With DFT-r2SCAN, we obtain for the (001) surface plane of Y-Ir-Ga compound YIrGa (space group Pnma) (15.4 Å film) a mean distance to the closest neighbouring atom of 2.644 angstrom, a film thickness t from the outermost nuclear positions of 14.25 angstrom and a minimum interatomic distance of 2.528 angstrom.
With DFT-HSE06, we obtain for Cd1 Mg1 S1 Se1 (space group P3m1) a theoretical largest gap near E_F of 2.779 eV and a theoretical E_gap (HOMO-LUMO) of 2.779 eV.
Calculations on Ge1 Mg2 O8 Zn4 (space group I4/mmm) with DFT (LDA) (remark: doubtful: it includes the strain energy of another functional's geometry) yield a formation energy of -2.09 eV atom⁻¹.
Calculations on Zn substituting for B (4-fold site) in KB3H8 (space group P21/m) (16.7% Zn) with DFT-PBEsol yield a lattice parameter a of 4.811 angstrom, a cell length b of 7.805 angstrom, a c of 6.557 angstrom, a mean distance between the dopant and its 2 nearest neighbours of 1.623 angstrom and a relative variation of the volume per atom of 8.065 %.
Calculations on an ultrathin sheet of lead oxide PbO (space group Pnma) (4 layers) with r2SCAN+rVV10 yield a theoretical lowest direct bandgap of 2.339 eV. In experiments on bulk PbO (P4/nmm), the smallest direct gap is 2.84 eV (300 K, optical absorption).
Calculations on Bi1 K1 S1 Te1 (space group R3m) with DFT-HSE06 yield a theoretical largest gap near E_F of 2.009 eV and a theoretical E_gap (HOMO-LUMO) of 2.009 eV.
Calculations on the Ba-Rh-Pd-Bi compound BaRhPdBi2 (space group P2_1/m) with rMS-RPBEl yield a DOS within ~0.2 eV of E_F of 0.594 states/eV per atom.
Calculations on the (100) surface of HfNbPd (space group P4/nmm) (8.5 Å film) with DFT-r2SCAN yield a DOS within ~0.2 eV of E_F of 0.772 states/eV per atom.
Calculations on the neutral Nb_Y defect in yttrium titanium niobium germanide Y2TiNbGe2 (space group P-4m2) (24-atom cell) with DFT-PBEsol yield a DOS within ~0.4 eV of E_F of 0.836 states/eV per atom.
With DFT-r2SCAN, we obtain for the Ba-In-Al compound Ba2In7Al (space group C222) a DOS within ~0.4 eV of E_F of 0.271 states/eV per atom.
With PET-OMat-S+D3(BJ) (machine-learned potential), we obtain for the Se_S defect (site 3 of 3) in zirconium tin sulfide Zr2SnS6 (space group P-3m1) (1 in 24) a substitution energy E_sub of 0.51 eV.
With DFT-PBEsol, we obtain for the (10-10) surface plane of yttrium ruthenium gallium germanide Y3RuGa3Ge2 (space group P-62m) (11.9 Å film) an electron work function of 3.22 eV.
With DFT (LDA), we obtain for Ag2BrCl3 (space group Pm) a DOS within ~0.2 eV of E_F of 0.752 states/eV per atom.
Calculations on the (100) surface of IrRh2Co4 (space group C2/m) (12.7 Å film) with HSE12s (remark: doubtful: it includes the strain energy of another functional's geometry) yield an E_surf of 1.73 J/m2.
With DFT-r2SCAN, we obtain for a neutral Ru-on-Al antisite (next to 4 Rh and 4 Ru) in Ru2Rh3CoAl6 (space group I4/mmm) (24-atom cell) an average nearest-neighbor outward relaxation at the defect site of 0.020 angstrom and a displacement d_max of the most displaced host atom of 0.063 angstrom.
Calculations on the Hf-Ti-Ag compound HfTiAg10 (space group I4/mmm) with DFT-r2SCAN yield an average volume per atom of 17.6 Å³ per atom.
With PET-MAD-S 1.6 (machine-learned potential), we obtain for the Lu_Mo defect in D019 MoIr3 (1 in 6) a substitution energy E_sub of -1.21 eV.
Calculations on the rubidium potassium nitride RbKN6 (space group I422) with DFT-PBEsol yield an average electronic part of the relative permittivity of 2.602, a n_∞ (orientational average) of 1.613 and a birefringence n_∥ − n_⊥ relative to the optic axis of -0.226.
With SOGGA11-X, we obtain for Cd2 S3 Se1 Sn1 (space group P1) a theoretical band gap of 3.85 eV.
With optB88-vdW, we obtain for the (001) surface of La2CrO6 (space group C2/c) (8.0 Å film) (remark: doubtful: it includes the strain energy of another functional's geometry) an E_surf of 0.91 J/m2.
Calculations on the N_O defect (5-fold site) in sodium uranium oxide Na2UO4 (space group Pbam) (12.5% N) with TASK yield a largest local magnetic moment (spin contribution) of 0.466 Bohr magnetons.
Calculations on the (010) surface of Zr8CN2 (space group C2/m) (3.8 Å film) with DFT-HSE06 yield a DOS within ~0.2 eV of E_F of 0.859 states/eV per atom.
Calculations on the (110) surface plane of indium gallium antimonide InGa2Sb3 (space group Cmc2_1) (4.3 Å film) with vdW-DF-cx yield an EA of 3.55 eV.
With DFT-r2SCAN, we obtain for the Ta-Ru-Al compound Ta2RuAl3 (space group P6_3/mmc) a formation energy of -0.50 eV atom⁻¹.